Calculated properties

According to r2SCAN, CHfNbSi in P4/mmm has a formation energy of -0.17 eV per atom.

According to PBEsol, ordered Sr0.75Ca0.25O in Pm-3m has a formation energy of -2.86 eV per atom.

According to PBEsol, C2HfNZr2 in P3m1 has a formation energy of -1.32 eV per atom.

At the PBEsol level, MoRuSi in F-43m shows a formation energy of -0.24 eV per atom.

According to r2SCAN, ordered NbZr0.5Ti0.5N2 in P4mm has a formation energy of -1.51 eV per atom.

At the r2SCAN level, LiCu2Ge in Fm-3m (remark: doubtful: it includes the strain energy of another functional's geometry) shows a formation energy of -0.17 eV per atom.

According to r2SCAN, ordered Nb0.5Ta0.5W in Cmm2 has a formation energy of -0.04 eV per atom.

At the PET-OMAD-S (machine-learned potential) level, ordered HgTe0.25Se0.75 in P-43m shows a formation energy of -0.18 eV per atom.

In the lab, ZnTe (zincblende (B3), F-43m) shows a formation enthalpy of -120 kJ/mol, or -0.624 eV/atom (298 K). According to PET-OMat-S (machine-learned potential), wurtzite zinc telluride has a formation energy of -0.47 eV per atom.

According to PET-OMAD-S (machine-learned potential), PdPt3 in Pm-3m has a formation energy of -0.04 eV per atom.

At the PBEsol level, CRuTiW in P-6m2 shows a formation energy of -0.38 eV per atom.

According to r2SCAN, CGa2S in P63/mmc has a formation energy of 0.23 eV per atom.

According to rev-vdW-DF2, TaW2 in I4/mmm has a formation energy of -0.11 eV per atom.

According to PET-MAD-S 1.6 (machine-learned potential), C2SiTi in P3m1 has a formation energy of -0.28 eV per atom.

According to r2SCAN, Ag3Cl4K in Pm-3m (remark: doubtful: it includes the strain energy of another functional's geometry) has a formation energy of -0.95 eV per atom.

According to r2SCAN, AlCOW in P3m1 has a formation energy of -0.78 eV per atom.

At the PBEsol level, AuAg2Sn in P-3m1 shows a formation energy of 0.04 eV per atom.

At the LAK level, GaN3Sc2 in I4/mmm (remark: doubtful: it includes the strain energy of another functional's geometry) shows a formation energy of -1.39 eV per atom.

In the lab, AlPO4 (P3221) shows a formation enthalpy of -1734 kJ/mol (298.15 K, HF solution calorimetry of Juza et al.). According to vdW-DF-C09, aluminum phosphate in I-4 (remark: doubtful: it relaxed to a cell whose proportions differ from the given one's by over 8%) has a formation energy of -2.58 eV per atom.

At the PBEsol level, Ag3Pt in Pm-3m shows a formation energy of 0.01 eV per atom.

At the SevenNet-l3i5 (machine-learned potential) level, ordered Mg0.25Zn0.75O in P-43m shows a formation energy of -1.73 eV per atom.

According to optB88-vdW, AlCNb in R3m (remark: doubtful: it includes the strain energy of another functional's geometry) has a formation energy of -0.32 eV per atom.

According to WC, TaNbN in P4/nmm has a formation energy of -0.83 eV per atom.

In the lab, RbICl2 (Pnma) shows a formation enthalpy of -491.3 kJ/mol (powder, reaction calorimetry with aqueous silver nitrate). According to PET-OMat-S (machine-learned potential), rubidium dichloroiodide in R-3m has a formation energy of -1.26 eV per atom.

According to PBEsol, Li8SeS3 in Pm-3m has a formation energy of -1.33 eV per atom.

At the r2SCAN level, LuS2Ta in P-6m2 shows a formation energy of -1.15 eV per atom.

In experiments on CdTe (zincblende, F-43m), the formation enthalpy is -22.1 kcal/mol. According to MACE-MPA-0 (machine-learned potential), rock-salt CdTe in Fm-3m has a formation energy of -0.31 eV per atom.

Measurements on Mg2Ge (cubic, Fm-3m) find a formation enthalpy of -115.2 kJ/mol (298 K). According to SCAN, magnesium germanide in I4/mcm (remark: doubtful: it includes the strain energy of another functional's geometry) has a formation energy of -0.13 eV per atom.

According to optB88-vdW, HfN3Ti2 in I4/mmm (remark: doubtful: it includes the strain energy of another functional's geometry) has a formation energy of -1.98 eV per atom.

As measured, NbB2 (P6/mmm) has a formation enthalpy of -219 kJ/mol (298 K, calorimetry). At the SCAN level, hexagonal niobium diboride shows a formation energy of -0.72 eV per atom.

According to r2SCAN, Au2BiSn in P-6m2 has a formation energy of -0.06 eV per atom.

At the AM05 level, CsK2P in Fm-3m shows a formation energy of -0.27 eV per atom.